[MACE-MPA-0+D3(BJ) (machine-learned potential)] Cu2InGaO4 (P-3m1, trigonal), +2.4% biaxial strain in the (0001) plane (remark: without LO-TO splitting): top optical phonon = 672 cm-1
[PET-OMAD-S (machine-learned potential)] vacancy-ordered double perovskite Cs2SnCl6 (Fm-3m, cubic), -3% biaxial strain in the (110) plane (remark: without LO-TO splitting): top optical phonon = 299 cm-1; vs measured: unstrained Cs2SnCl6 (vacancy-ordered double perovskite, Fm-3m): highest zone-centre phonon 308 cm⁻¹ (powder, Raman spectroscopy)
[MACE-MPA-0 (machine-learned potential)] Ni5Si3 (Cmmm, orthorhombic) (remark: without LO-TO splitting): top optical phonon = 420 cm-1
[RPBE] Sn2STe (P4/mmm, tetragonal) (remark: without LO-TO splitting): top optical phonon = 91 cm-1
[SevenNet-0 (machine-learned potential)] Sr2WTeO8 (I-4) (remark: without LO-TO splitting): top optical phonon = 852 cm-1
[PBE] rhombohedral LaGaO3 (R-3c, rhombohedral) (remark: without LO-TO splitting): top optical phonon = 661 cm-1
[rigid-ion Morse (force field)] rutile SnO2 (P42/mnm), +1.5% uniaxial strain along [100], other dimensions held (remark: without LO-TO splitting): top optical phonon = 835 cm-1; vs measured: unstrained SnO2 (rutile, P42/mnm): highest zone-centre phonon 782 cm⁻¹ (single crystal, B2g)
[PBE+D3(BJ)] hexagonal Na3Sb, -0.75% biaxial strain in the (0001) plane (remark: without LO-TO splitting): top optical phonon = 210 cm-1
[PBE] TiNiAl (P3m1, trigonal) (remark: without LO-TO splitting): top optical phonon = 303 cm-1
[PBEsol] TiSe2, two-dimensional (2D) nanosheet (remark: without LO-TO splitting): top optical phonon = 309 cm-1
[PET-MAD-S 1.6 (machine-learned potential)] Al3InN4 (P-43m, cubic), at 4.5 GPa (remark: without LO-TO splitting): top optical phonon = 722 cm-1
[PET-OMAD-S+D3(BJ) (machine-learned potential)] alpha-CsPbI3 (Pm-3m, cubic), at 2 GPa (remark: without LO-TO splitting): top optical phonon = 132 cm-1
[PET-OMat-S (machine-learned potential)] LaMnAsBi (I4/mmm) (remark: without LO-TO splitting): top optical phonon = 187 cm-1
[MACE-MPA-0 (machine-learned potential)] VPtNi (Pmmm, orthorhombic) (remark: without LO-TO splitting): top optical phonon = 241 cm-1
[GFN1-xTB (tight binding)] C, two-dimensional (2D) nanosheet (remark: without LO-TO splitting): top optical phonon = 1504 cm-1
[PBE] AgAl (Pmmn, orthorhombic), +2.4% biaxial strain in the (010) plane, other dimensions held (remark: without LO-TO splitting): top optical phonon = 250 cm-1